{"compound": "Sr₆SnGeNF", "space_group": "F4̄3m, cubic", "method": "SG4", "min. optical phonon freq. at Γ (imag. as negative) [cm^-1]": -35.69}
{"compound": "Mg₂Cd₃S₄Se", "space_group": "R3m, rhombohedral", "method": "PET-OMAD-S (machine-learned potential)", "formation energy [eV/atom]": -0.9}
{"compound": "Ag₄Al₄S₅O₃", "space_group": "P1, triclinic", "method": "DFT (LDA)", "hole conductivity effective mass (directional harmonic mean) [m_e]": 1.240, "energy relative to the composition-weighted average of AgAlO₂ and AgAlS₂ in their Pna21 forms [meV per atom]": 28.30}
{"compound": "ScGa₃Al₄N₈", "space_group": "P3m1, trigonal", "method": "DFT-HSE06", "calculated band gap Eg [eV]": 4.0}
{"compound": "LiPdGa₂", "space_group": "Fm3̄m, cubic", "method": "DFT (LDA)", "volume [Å³/atom]": 14, "lab value": "volume 13.87 Å³/atom (diffraction)"}
{"compound": "Sc₄SbTe₄", "space_group": "C2/m, monoclinic", "system": "[001] axis strained by -3%, remaining dimensions unchanged", "method": "DFT-HSE06", "electronic density of states near the Fermi level (within about 0.2 eV) [states/eV per atom]": 0.262, "energy relative to the unstrained structure [meV per atom]": 6.442, "σ (uniaxial, tension positive) [GPa]": -2.596}
{"compound": "SnS", "space_group": "I4/m", "method": "DFT-PBEsol", "volume [Å³/atom]": 29, "lab value": "SnS (Pnma): volume 24.31 Å³/atom (diffraction)"}
{"compound": "Ni₂PdS₄", "space_group": "Cmmm, orthorhombic", "method": "optB88-vdW", "electronic density of states near the Fermi level (within about 0.2 eV) [states/eV per atom]": 0.556}
{"compound": "TiSiO₄", "space_group": "I4₁/a, tetragonal", "method": "DFT-r2SCAN", "static εr": 21, "lab value": "Ti0.5Si0.5O2 (alloy): static permittivity 23 (sol-gel film calcined at 600 C, 0.5 kHz to 13 MHz, approximate)"}
{"compound": "MgTl₂SiS₄", "space_group": "I4̄2m, tetragonal", "method": "DFT-r2SCAN", "hole conductivity effective mass (directional harmonic mean) [m_e]": 0.719}
{"compound": "TiNbMoAl", "space_group": "P4mm, tetragonal", "system": "strained +3.6% in shear between [001] and [110]", "method": "DFT-r2SCAN", "average nearest-neighbor distance ⟨dNN⟩ [Å]": 2.693, "distance from aluminum to the closest atom in its first coordination shell [Å]": 2.775, "maximum first-shell Al–neighbour separation r_max [Å]": 3.268}
{"compound": "Sn₄RuP₄", "space_group": "P1, triclinic", "method": "DFT (LDA)", "CBM effective mass [m_e]": 0.22}
{"compound": "Na₇NbO₆", "space_group": "R3, rhombohedral", "method": "DFT-r2SCAN", "volume [Å³/atom]": 13}
{"compound": "AgAl", "space_group": "P4/mmm", "method": "DFT (LDA)", "volume [Å³/atom]": 16, "lab value": "AgAl (R-3m): volume 17.18 Å³/atom (diffraction)"}
{"compound": "TaNbO₂Br₄I₂", "space_group": "Cm, monoclinic", "system": "-0.8% [001] uniaxial strain", "method": "rVV10", "volume [Å³/atom]": 28}
{"compound": "TiRu₂IrAl₂", "space_group": "Cmmm, orthorhombic", "method": "DFT-r2SCAN", "e-ph coupling constant": 0.158, "electronic MFP λe (T = 300 K) [nm]": 22.33}
{"compound": "LiMgBi", "space_group": "P6₃mc, hexagonal", "method": "DFT-PBEsol", "GH [GPa]": 11.91, "isotropic Young's modulus in the Voigt–Reuss–Hill (VRH) scheme [GPa]": 31.52, "elastic stiffness c11 [GPa]": 55.11, "elastic stiffness c12 [GPa]": 33.55, "elastic stiffness c13 [GPa]": 17.08, "elastic stiffness c33 [GPa]": 35.45}
{"compound": "SrScNiAs₂", "space_group": "I4̄m2, tetragonal", "method": "DFT-r2SCAN", "electronic density of states near the Fermi level (within about 0.2 eV) [states/eV per atom]": 0.642}
{"compound": "ScSbO4", "space_group": "C2/m", "method": "DFT-r2SCAN", "CBM effective mass [m_e]": 0.77}
{"compound": "RaSnF6", "space_group": "R-3", "method": "LDA (VWN)", "calculated band gap Eg [eV]": 5.2}
{"compound": "Li₂Au₂SnPbO₄", "space_group": "C2, monoclinic", "method": "HISS+SOC", "volume [Å³/atom]": 16}
{"compound": "Nb2H", "space_group": "C2/m", "method": "PBEsol+DMFT", "highest long-lived on-site d-electron moment in the paramagnetic (PM) phase [Bohr magnetons]": 0.051, "largest instantaneous d-shell magnetic moment [Bohr magnetons]": 1.719, "mass enhancement m*/m": 1.109}
{"compound": "AlP", "space_group": "P4₂/mnm, tetragonal", "system": "cell parameters taken from AlAs", "method": "DFT (LDA)", "calculated minimum vertical band gap [eV]": 1.755, "lab value": "unstrained AlP (F-43m): smallest direct gap 3.62 eV"}
{"compound": "Al₃Cu₂Ni", "space_group": "Imma, orthorhombic", "method": "BEEF-vdW", "volume [Å³/atom]": 15}